Compound & Space group & System & Theory & Remark & Volume [Å³/atom] & experimental value \\
\hline
CoNi$_{3}$Si$_{8}$ & C2/m & -2% biaxial strain parallel to (100) & vdW-DF-C09 & - & 12.7 & - \\
PdSn$_{4}$ & Ccce & -1.5% [001] uniaxial strain & PBEsol & - & 23.4 & unstrained PdSn4 (Ccce): volume = 23.55 Å³/atom (diffraction) \\
CuSe & P42/mmc & - & PBE+U & - & 21.8 & CuSe (P63/mmc): volume = 19.31 Å³/atom (diffraction) \\
hexagonal Mn$_{3}$Ga & - & - & PBE & not the ground state & 12.0 & - \\
VReIrPt & Pmm2 & -4.5% biaxial strain parallel to (001) & PET-MAD-S 1.6 (machine-learned potential) & - & 13.3 & - \\
SiGe & P3m1 & - & PET-OMAD-S (machine-learned potential) & - & 21.2 & - \\
FeAu$_{2}$Ni & P4/mmm & - & PBEsol & not the ground state & 14.1 & - \\
Tl$_{3}$VSe$_{4}$ & I-43m & -3% biaxial strain parallel to (001) & PET-MAD-S 1.6 (machine-learned potential) & - & 28.9 & - \\
L10 NiFe & P4/mmm & +2% biaxial strain parallel to (001) & EAM (force field) & - & 10.4 & unstrained NiFe (P4/mmm): volume = 11.49 Å³/atom (diffraction) \\
MoOs2Al & Fm-3m & - & PBEsol & - & 14.2 & - \\
hcp Ta & - & - & optB88-vdW & - & 18.7 & Ta (P-421m): volume = 18.41 Å³/atom (diffraction) \\
Ni$_{3}$Cu$_{3}$Sn$_{2}$ & Pm & - & PET-MAD-S 1.6 (machine-learned potential) & - & 13.2 & - \\